Calculated properties

Li2B3N3Br2 (P321, trigonal)
functional: hybrid DFT (HSE06)
calculated least direct gap: 4.96 eV

delafossite LuAgO2
functional: hybrid DFT (HSE06)
calculated least direct gap: 4.37 eV

YSbSiO6 (P312)
functional: hybrid DFT (HSE06)
calculated least direct gap: 6.14 eV

cubic perovskite CsMgH3
functional: hybrid DFT (HSE06)
calculated least direct gap: 4.96 eV

Tl2AgCuI4 (I-42m, tetragonal)
functional: hybrid DFT (HSE06)
calculated least direct gap: 1.80 eV

BaCdS2 (Pnma, orthorhombic)
functional: HSE06+D3
calculated least direct gap: 2.72 eV
density: 5.13 g/cm³
energy above competing phases: 9 meV/atom

GaSiS (R-3m, rhombohedral)
functional: hybrid DFT (HSE06)
calculated least direct gap: 1.85 eV
density: 3.12 g/cm³
energy above competing phases: 24 meV/atom

HoCu3Cl6 (R3, rhombohedral)
functional: hybrid DFT (HSE06)
remark: 4f levels left out
calculated least direct gap: 4.41 eV

YBi2O3Cl3 (C2/m, monoclinic)
functional: hybrid DFT (HSE06)
calculated least direct gap: 5.02 eV

β-CuSCN (P6_3mc, hexagonal)
functional: hybrid DFT (HSE06)
calculated least direct gap: 3.64 eV
lab value: CuSCN (rhombohedral beta-CuSCN, R3m): smallest direct gap = 3.84 eV (film, UV-vis absorption)

CsSrF3 (Pm-3m)
functional: DFT (r2SCAN)
calculated least direct gap: 7.17 eV

ScO(OH) (Pmn2_1, orthorhombic)
functional: hybrid DFT (HSE06)
calculated least direct gap: 6.42 eV

double perovskite Cs2AgAsBr6
functional: hybrid DFT (HSE06)
calculated least direct gap: 2.63 eV

KGe2N3 (Cmc2_1, orthorhombic)
functional: hybrid DFT (HSE06)
calculated least direct gap: 3.29 eV
density: 4.82 g/cm³

pyrochlore TlTaO3
functional: DFT (r2SCAN)
calculated least direct gap: 1.45 eV

In2(BF4)F (P-1, triclinic)
functional: hybrid DFT (HSE06)
calculated least direct gap: 3.59 eV

Li2TeCl6 (P42/mnm)
functional: hybrid DFT (HSE06)
calculated least direct gap: 3.39 eV

LiAlS2 (Pmc2_1, orthorhombic)
functional: hybrid DFT (HSE06)
calculated least direct gap: 4.42 eV

Hg3PtSe2F6 (P-3m1, trigonal)
functional: hybrid DFT (HSE06)
calculated least direct gap: 3.06 eV

Sr3As8P6 (P2_1/c, monoclinic)
functional: hybrid DFT (HSE06)
calculated least direct gap: 1.98 eV

KAs4O6Br (P6/mmm, hexagonal)
functional: hybrid DFT (HSE06)
calculated least direct gap: 4.51 eV

Y2O2IBr (P4mm, tetragonal)
functional: hybrid DFT (HSE06)
calculated least direct gap: 4.77 eV

Ca2ZnP2 (Cmc21)
functional: hybrid DFT (HSE06)
calculated least direct gap: 2.01 eV

KAuMoO4 (Cmcm, orthorhombic)
functional: r2SCAN+rVV10
calculated least direct gap: 2.52 eV